Task: estimate the r²SCAN result for Au$_{2}$Cu$_{6}$Ge in No. 10.
Answer: volume 14 Å³ per atom

Q: What does r²SCAN give for Ti3PdPtIn3 in P-6?
A: The volume is 18 Å³ per atom.

Task: estimate the r²SCAN+U result for gasparite-(Ce) (CeAsO$_{4}$).
Answer: volume 14 Å³ per atom
In experiments on it, the volume is 13.64 Å³/atom (293 K, diffraction).

Task: estimate the r²SCAN result for SnAg$_{2}$Sc in No. 59.
Answer: volume 20 Å³ per atom

Q: What does r²SCAN+U give for orthorhombic NiNd2O4 in Cmce, orthorhombic?
A: The volume is 13 Å³ per atom.
Experimentally, NiNd2O4 (Cmce) has a volume of 12.98 Å³/atom (diffraction).

Q: What does r²SCAN give for Ni2PtSi in P4/mmm?
A: The volume is 12 Å³ per atom.

Task: estimate the r²SCAN result for Nb$_{6}$ScTl$_{2}$Cl$_{18}$ in No. 148.
Answer: volume 23 Å³ per atom

Task: estimate the r²SCAN+U+rVV10 result for Co$_{2}$BiCsCl$_{8}$ in No. 148.
Answer: volume 28 Å³ per atom

Q: What does r²SCAN+rVV10 give for Zn$_{2}$KRbP$_{2}$ in No. 164?
A: The volume is 25 Å³ per atom.

Q: What does r²SCAN give for Ca8Pt2Au3 in Cmmm?
A: The volume is 27 Å³ per atom.

Task: estimate the r²SCAN+rVV10 result for CaHBr2 in C2/m.
Answer: volume 26 Å³ per atom

Q: What does r²SCAN+U give for UEu$_{2}$F$_{8}$ in No. 139?
A: The volume is 17 Å³ per atom.